First-principles data

- B2NP (P-3m1, No. 164), external pressure of 1 GPa: r2SCAN+rVV10 volume 10.5 Å³/atom
- antifluorite Li2Se, biaxially strained by +0.5% in the (110) plane: PBE volume 18.2 Å³/atom [lab value: unstrained Li2Se (Fm-3m): volume = 18.05 Å³/atom (diffraction)]
- Mn2CuAgAs2 (Pm, No. 6), uniaxial [100] strain of +0.75%: PBE volume 16.1 Å³/atom
- 3C-SiC (F-43m): PBE volume 10.6 Å³/atom [lab value: volume = 10.35 Å³/atom (diffraction)]
- Zn4MgO5 (R3m, No. 160), biaxially strained by -0.5% in the (0001) plane: PBEsol volume 11.7 Å³/atom
- Li2K2AsBr (R3m, No. 160), external pressure of 2 GPa: PBE+D4 volume 29.6 Å³/atom
- LaAlPAs (P3m1): MS2 volume 28.3 Å³/atom
- Zn3CdSe4 (P-43m, No. 215), biaxially strained by +1.6% in the (001) plane: MACE-MPA-0 (machine-learned potential) volume 25.5 Å³/atom